CrCoGe in P6<sub>3</sub>/mmc | mBEEF (remark: doubtful) | average volume per atom: 12.3 Å3/atom; vs experiment: volume = 12.43 Å³/atom (300 K, diffraction)
C<sub>14</sub>H<sub>14</sub>NiO<sub>16</sub> in P-1 | vdW-DF | average volume per atom: 9.7 Å3/atom; vs experiment: volume = 9.54 Å³/atom (150 K, diffraction)